DFT results

With r²SCAN, we obtain for monoclinic Mg2CdCaO4 (#8) a m_e* of 0.35 mₑ. Calculations on orthorhombic Mo2Pt3Pd (#25) with LDA (VWN) yield a DOS near E_F (about ±0.2 eV) of 0.612 states/eV per atom. With LDA, we obtain for antifluorite Mg2Sn (Fm-3m) (at 2 GPa) a DOS near E_F (about ±0.2 eV) of 0.064 states/eV per atom. Calculations on tetragonal Cs2SnPbI6 (#83) with HSEsol yield a calculated electronic band gap of 1.53 eV. When Cs2SnPbI6 (alloy, Pnma) is measured, the band gap is 1.35 eV (film, optical absorption onset).